DFT results

| compound | symmetry | method | result | experiment |
|---|---|---|---|---|
| Cd3CuLu2Mn2S13Tl3Zn3 | No. 8 | HSE06 | computed least direct gap 1.17 eV | - |
| Be4Ga2Ge3N10Si | No. 5 | r2SCANh | computed least direct gap 4.52 eV; density 4.97 g/cm³; energy above competing phases 30 meV/atom | - |
| PdO2 (palladium oxide) | No. 164 | HSE06 | computed least direct gap 2.88 eV | - |
| gillespite I (BaFeO10Si4) | - | r2SCAN+U | computed least direct gap 3.90 eV | - |
| MgHgO2 (magnesium mercury oxide) | No. 166 | r2SCAN+rVV10 | computed least direct gap 2.80 eV | - |
| CsAgF6 | R-3 | HSE06 | computed least direct gap 3.97 eV; density 3.84 g/cm³; energy above competing phases 34 meV/atom | - |
| YMo2N5 (yttrium molybdenum nitride) | No. 30 | r2SCAN | computed least direct gap 1.65 eV | - |
| Zn2SnSe4 (zinc tin selenide) | No. 121 | HSE06 | computed least direct gap 2.06 eV; density 5.11 g/cm³; energy above competing phases 14 meV/atom | - |
| BaRu2O7 (barium ruthenium oxide) | No. 40 | HSE06 | computed least direct gap 0.52 eV | - |
| half-Heusler NiSbSc | No. 216 | HSE06 | computed least direct gap 1.55 eV; computed band gap with spin-orbit coupling 0.35 eV | band gap = 0.38 eV (Arrhenius fit of resistivity) |
| CuBe2GaTe4 (copper beryllium gallium telluride) | No. 82 | HSE06 | computed least direct gap 1.84 eV | - |
| N2O7W | No. 4 | r2SCAN+rVV10 | computed least direct gap 1.84 eV | - |
| GaTi2TaO8 (gallium titanium tantalum oxide) | No. 10 | r2SCANh | computed least direct gap 3.55 eV; density 6.18 g/cm³ | - |
| Bi4Fe2O9 (bismuth iron oxide) | No. 146 | HSE06 | computed least direct gap 3.03 eV | - |
| BaAu2SiS4 | P422 | r2SCAN | computed least direct gap 1.56 eV | - |
| Ga2IrO6 (gallium iridium oxide) | No. 5 | HSE06 | computed least direct gap 1.49 eV; density 7.74 g/cm³; energy above competing phases 167 meV/atom | - |